Simulation summary

- Co8N (space group Fm-3m), on the lattice of Mn8N: PBEsol (remark: without LO-TO splitting) highest optical phonon frequency at Γ 587 cm⁻¹
- BaF2 (space group P63/mmc): HSE06 computed band-gap energy 7.96 eV [observed: BaF2 (Fm-3m): band gap = 10.6 eV (probably a direct gap, at 298 K, by two-photon absorption)]
- HP3-S2Si: PET-MAD-S 1.6 (machine-learned potential) volume 22.4 Å³ per atom [observed: volume = 21.34 Å³/atom (diffraction)]
- Br6MoNa2 (space group R-3), -3% uniaxial strain along [11-20]: PBEsol+SOC total magnetic moment per atom 0.22 Bohr magnetons per atom
- GeSi (space group Iba2): HISS density of electronic states g(E) within roughly 0.4 eV on either side of the Fermi level 0.030 states/eV per atom, highest phonon frequency at q = 0 for the cell used in the calculation 448.5 cm⁻¹, mixing enthalpy (reference states: Si and Ge, both in space group Ia-3) 15.51 meV per atom
- Mg2ScPd3 (space group P4/mmm), +1.5% uniaxial strain along [110]: HSE06 density of electronic states g(E) within roughly 0.2 eV on either side of the Fermi level 0.267 states/eV per atom, E(ε) − E(0) 1.980 meV per atom, σ (uniaxial, tension positive) 2.479 GPa
- C2V2Zr (space group R-3m): r2SCAN density of electronic states g(E) within roughly 0.2 eV on either side of the Fermi level 0.377 states/eV per atom
- CdP4Sn2Sr (space group I-4): PBEsol Hill-averaged shear modulus GH 9.52 GPa, Hill-averaged Young's modulus 26.73 GPa, stiffness matrix element C11 79.44 GPa, stiffness matrix element C12 48.30 GPa, stiffness matrix element C13 47.37 GPa